When Rb2K3InPb8 in R-3m is calculated with DFT (r2SCAN), the zz component of the Rb electric-field-gradient tensor in its principal axis system is 1.79 ×10²¹ V/m², the quadrupole asymmetry parameter for rubidium is 0.00, the magnitude of the Rb quadrupole coupling constant is 5.78 MHz, the Rb NQR frequency ν_NQR (highest line) is 2.89 MHz, the zz component of the In electric-field-gradient tensor in its principal axis system is -11.2 ×10²¹ V/m² and the quadrupole asymmetry parameter for indium is 0.00.

When Sc4Ru2GaSn in #166 is calculated with DFT (r2SCAN), the interband part of Im ε(ω) at a photon energy of 3 eV is 17 and the interband part of Im ε(ω) at a photon energy of 5 eV is 9.5.

We ran DFT (r2SCAN) on Pa6UN12 in R-3 and found that its first-neighbor distance r(U–N) is 2.17 Å and its first-neighbor distance r(Pa–N) is 2.24 Å.

We ran r2SCAN+U+rVV10 on MnIn2Cl2F2 in #12 and found that its atomic volume is 21.4 Å^3/atom.

We ran DFT (r2SCAN) on gamma-TeO2 in P212121 and found that its average Te Bader charge is 2.44 e and its average O Bader charge is -1.22 e.

We ran DFT (r2SCAN) on Ca3MgSn12 in #123 and found that its atomic volume is 26.3 Å^3/atom.

We ran r2SCAN+rVV10 on Tl3RhF7 in #1 and found that its ΔE_hull is 56 meV per atom, its E_coh per atom is 3.64 eV per atom, its density is 7.48 g/cm^3 and its energy of formation including the spin-orbit interaction is -1.860 eV per atom.

We ran DFT (r2SCAN) on CrAu3 in #221 and found that its bulk modulus B is 138 GPa.

We ran hybrid DFT (HSE06) on C4H7N3O5S in #9 and found that its calculated minimum direct band gap is 4.82 eV and its bandgap calculated with spin–orbit coupling (SOC) is 4.80 eV.

When GdLuCu2O2Te2 in #99 is calculated with DFT (r2SCAN), the magnitude of the Lu quadrupole coupling constant is 2143 MHz, the Lu NQR frequency ν_NQR (highest line) is 459 MHz, the zz component of the Cu electric-field-gradient tensor in its principal axis system is 0.62 ×10²¹ V/m², the quadrupole asymmetry parameter for copper is 0.97, the magnitude of the Cu quadrupole coupling constant is 3.30 MHz and the Cu NQR frequency ν_NQR (highest line) is 1.89 MHz.

We ran DFT (r2SCAN) on La4MgZn3 in #47 and found that its interband part of Im ε(ω) at a photon energy of 3 eV is 8.7 and its interband part of Im ε(ω) at a photon energy of 5 eV is 5.8.

We ran r2SCAN+rVV10 on YScSbTe in #160 and found that its zz component of the Y electric-field-gradient tensor in its principal axis system is -1.86 ×10²¹ V/m², its quadrupole asymmetry parameter for yttrium is 0.00, its zz component of the Sc electric-field-gradient tensor in its principal axis system is -0.15 ×10²¹ V/m², its quadrupole asymmetry parameter for scandium is 0.00, its magnitude of the Sc quadrupole coupling constant is 0.802 MHz and its Sc NQR frequency ν_NQR (highest line) is 0.172 MHz.

When TlPH2Se2 in #12 is calculated with r2SCAN+rVV10 shifted to the HSE06 gap, the calculated absorption threshold measured from the band-gap energy is 0.29 eV, the lowest photon energy with direct absorption coefficient α_dir ≥ 10 μm⁻¹ is 3.12 eV, the direct optical absorption coefficient α at λ = 589 nm is 0.00 per μm and the ideal solar cell efficiency for a 0.5 μm thick absorber with direct absorption only is 9.7 %.

When BiB2O4(OH) in P31 is calculated with DFT (r2SCAN), the Eg (r2SCAN, no SOC) is 4.15 eV. Measurements on it find a band gap of 4.28 eV (powder, 295 K, UV-Vis diffuse reflectance).

We ran DFT (r2SCAN) on rubidium metatitanate (Rb2TiO3) in #63 and found that its first-neighbor distance r(Ti–O) is 1.77 Å and its first-neighbor distance r(Rb–O) is 2.88 Å.

We ran DFT (r2SCAN) on neptunium-237 Mössbauer spectra of Cs2MnNpO6 in #139 and found that its chemical isomer shift of neptunium with respect to NpAl2 is -78 mm/s.